| Compound | Space group | Case | Functional | Remark | Result | measured |
|---|---|---|---|---|---|---|
| Sn2Ga3PdLi3 | P-62m, hexagonal | - | PET-MAD-S 1.6 (machine-learned potential) | - | isotropic shear modulus μ (Hill approximation) 26.75 GPa; E_VRH 68.26 GPa; stiffness matrix element C11 86.46 GPa; stiffness matrix element C12 44.81 GPa; stiffness matrix element C13 34.87 GPa; stiffness matrix element C33 63.55 GPa | - |
| barium molybdate(VI) | I41/a, tetragonal | external pressure of 16 GPa | DD-RSH-CAM | - | theoretical direct gap E_g,dir 7.042 eV | BaMoO4 (scheelite, I41/a) at ambient pressure: optical gap = 4.47 eV (powder, ball-milled 30 min at 850 rpm, crystallite size 27 nm, UV-Vis absorption) |
| AuFe4Ta | F-43m, cubic | - | vdW-DF-C09 | - | net magnetic moment μ 1.03 μB/atom | - |
| Co6TiTa | Pmm2, orthorhombic | - | MACE-MPA-0 (machine-learned potential) | without LO-TO splitting | maximum zone-center phonon frequency (no LO-TO splitting) 244 cm^-1 | - |
| AlIn4PSb4 | R3m, rhombohedral | - | PBEsol | - | stiffness matrix element C33 90.87 GPa; stiffness matrix element C44 19.92 GPa; isotropic Poisson ratio (VRH) 0.301; calculated Vickers hardness (empirical relation) 3.271 GPa; longitudinal acoustic velocity (polycrystalline average) 3.798 km s⁻¹; polycrystalline transverse sound velocity 2.025 km s⁻¹ | - |
| alpha-PtTi | - | uniaxially strained by +3% along [010] | PBEsol+DMFT | - | largest persistent d-electron local moment in the paramagnet 0.243 μ_B; maximum instantaneous local moment of a d shell 1.618 μ_B; mass enhancement m*/m 1.222 | - |
| CrZr4N5 | R-3m, rhombohedral | uniaxially strained by +2.4% along [0001] | PBEsol | - | net magnetic moment μ 0.20 μB/atom | - |
| Mn2V2C3 | C2/m, monoclinic | - | r2SCAN | - | E_f -0.37 eV/atom | - |
| NiCuDyGe2 | I-4m2, tetragonal | uniaxially strained by -4.5% along [100] | PBEsol | - | cell volume per atom 15.7 A^3/atom | - |
| NbCr2TiO8 | C222, orthorhombic | external pressure of 4.5 GPa | v2-sregTM | - | theoretical electronic band gap 0.00 eV | - |
| Ir2V | Cmcm, orthorhombic | - | SevenNet-0 (machine-learned potential) | - | frequency of the lowest Γ-point optical mode (negative values denote imaginary frequencies) 61.67 cm^-1 | - |
| YScIn2N4 | R3m | - | MACE-MPA-0 (machine-learned potential) | - | bulk modulus B_0 157 GPa | - |
| Ga6P2NSb3 | P3m1 | - | r2SCAN | - | cell volume per atom 22.9 A^3/atom | - |
| carbon dioxide | P42/mnm, tetragonal | - | r2SCAN+D3(BJ) | doubtful | hole effective mass (harmonic mean over directions) 3.042 mₑ | - |
| perfluoromethane phase II | - | external pressure of 1 GPa | r2SCAN+D3(BJ) | - | cell volume per atom 11.5 A^3/atom | CF4 (C2/c) at ambient pressure: volume = 13.32 Å³/atom (diffraction) |
| Ni4Pt4Mn3 | Immm, orthorhombic | - | N12 | not the ground state | net magnetic moment μ 1.03 μB/atom | - |
| FeS2I | C2/m, monoclinic | +4.5% (001) biaxial strain | GAM | - | theoretical electronic band gap 0.00 eV | - |
| β-oxygen (O) | - | -2% (0001) biaxial strain | HSEsol | - | theoretical electronic band gap 4.11 eV | - |
| In3Ni2Co | P4/mmm, tetragonal | - | PBEsol | - | density of electronic states g(E) within roughly 0.2 eV on either side of the Fermi level 0.545 states/eV per atom; degree of spin polarisation around E_F 0.78 %; isotropic shear modulus μ (Hill approximation) 51.05 GPa; E_VRH 136.7 GPa; stiffness matrix element C11 180.2 GPa; stiffness matrix element C12 119.2 GPa | - |
| HgCsNO3Cl2 | P63/mmc, hexagonal | - | PBEsol | - | E_f -0.95 eV/atom | - |
| Pt2CaSrO6 | C2/m, monoclinic | - | r2SCAN | - | Θ_D (elastic) 437.3 K | - |
| ZnCdSiO4 | P2/m, monoclinic | - | r2SCAN | - | ρ 6.398 g/cm^3; average distance from each atom to its closest neighbor 1.894 Å; unit cell dimension a 5.194 Å; lattice constant b 2.831 Å; unit-cell parameter c 9.530 Å; β (conventional cell) 91.62 ° | - |
| V2CaBaO7 | C2, monoclinic | - | r2SCANh | - | theoretical direct gap E_g,dir 4.819 eV | - |
| CsHg2P | I41/amd | - | MACE-MPA-0 (machine-learned potential) | doubtful: it relaxed to a cell whose proportions differ from the given one's by over 8% | cell volume per atom 47.4 A^3/atom | - |